First-principles data

As measured, MgLa (Pm-3m) has a = 3.97 Å (CsCl type). When B2 MgLa in Pm$\bar{3}$m is calculated with revTPSS, the unit-cell edge length a is 3.935 Å.
In experiments on ZrAl2 (P63/mmc), a = 5.282, c = 8.748 Å (Zn2Mg type). We ran RPBE on C14 ZrAl2 in P63/mmc and found that its unit-cell edge length a is 5.331 Å and its c-axis length is 8.819 Å.
Experiment gives Sc5Si3 (P63/mcm) a = 7.861, c = 5.812 Å (Mn5Si3 type). When Sc$_{5}$Si$_{3}$ in P6$_{3}$/mcm is calculated with BLYP, the unit-cell edge length a is 7.955 Å and the c-axis length is 5.939 Å.
When RbH (Fm-3m) is measured, a = 6.04 Å (NaCl type (B1)). We ran B3LYP on rocksalt RbH in Fm$\bar{3}$m and found that its unit-cell edge length a is 6.086 Å.
As measured, NiPS3 (C2/m) has a = 5.812 Å (on the paper's own axes). We ran revTPSS on NiPS$_{3}$ in C2/m (remark: it relaxed far from the starting structure) and found that its unit-cell edge length a is 5.786 Å, its cell parameter along the b axis is 10.023 Å, its c-axis length is 8.266 Å and its beta is 106.12 deg.
When Ba$_{2}$RbP$_{5}$O$_{15}$ in Pc is calculated with optB86b-vdW, the unit-cell edge length a is 8.693 Å, the cell parameter along the b axis is 7.307 Å, the c-axis length is 13.867 Å and the beta is 128.44 deg.
Experimentally, Nb5Si3 (I4/mcm) has a = 6.571, c = 11.889 Å (α, Cr5B3 type). We ran B3LYP on Nb$_{5}$Si$_{3}$ in I4/mcm and found that its unit-cell edge length a is 6.618 Å and its c-axis length is 11.992 Å.
In experiments on AuTeI (P21/c), a = 7.313, b = 7.624, c = 7.255 Å (crystal structure determination, on the paper's own axes). We ran RPBE on AuTeI in P2$_{1}$/c (remark: it relaxed far from the starting structure) and found that its unit-cell edge length a is 9.515 Å, its cell parameter along the b axis is 8.026 Å, its c-axis length is 7.534 Å and its beta is 103.64 deg.
In experiments on GaY (Cmcm), a = 4.302, b = 10.86, c = 4.073 Å (on the paper's own axes). When GaY in Cmcm is calculated with r2SCAN+rVV10, the unit-cell edge length a is 4.302 Å, the cell parameter along the b axis is 10.839 Å and the c-axis length is 4.057 Å.
When Sb2S3 (Pnma) is measured, a = 11.334 Å (powder XRD, on the paper's own axes). When stibnite (Sb$_{2}$S$_{3}$) is calculated with BLYP (remark: it relaxed far from the starting structure), the unit-cell edge length a is 14.293 Å, the cell parameter along the b axis is 3.951 Å and the c-axis length is 11.759 Å.
Measurements on Ba4B11O20F (Cmc21) find a = 18.811, b = 10.715, c = 8.603 Å (296 K, diffraction, on the paper's own axes). We ran r2SCAN0 on Ba$_{4}$B$_{11}$O$_{20}$F in Cmc2$_{1}$ and found that its unit-cell edge length a is 18.753 Å, its cell parameter along the b axis is 10.684 Å and its c-axis length is 8.611 Å.
When SrCl2 (Fm-3m) is measured, a = 6.98 Å (C1 (fluorite or antifluorite type)). We ran SCAN on fluorite-type SrCl$_{2}$ in Fm$\bar{3}$m and found that its unit-cell edge length a is 6.942 Å.
Experiment gives ZrTe3O8 (Ia-3) a = 11.308 Å (293 K, diffraction). We ran RPBE on ZrTe$_{3}$O$_{8}$ in Ia$\bar{3}$ and found that its unit-cell edge length a is 11.931 Å.
As measured, SnCsI3 (Pnma) has a = 10.35, b = 4.763, c = 17.684 Å (300 K, X-ray diffraction, on the paper's own axes). We ran HSEsol on SnCsI$_{3}$ in Pnma (remark: it relaxed far from the starting structure) and found that its unit-cell edge length a is 8.764 Å, its cell parameter along the b axis is 12.236 Å and its c-axis length is 8.427 Å.
In experiments on HgCr2S4 (Fd-3m), a = 10.273 Å (spinel, 298 K). When HgCr2S4 in Fd-3m is calculated with optB86b-vdW, the unit-cell edge length a is 10.261 Å.
Experiment gives TiCu2Rb2S4 (P42/mcm) a = 5.605, c = 13.154 Å (153 K, X-ray diffraction). We ran r2SCANh on TiCu$_{2}$Rb$_{2}$S$_{4}$ in P4$_{2}$/mcm and found that its unit-cell edge length a is 5.598 Å and its c-axis length is 13.282 Å.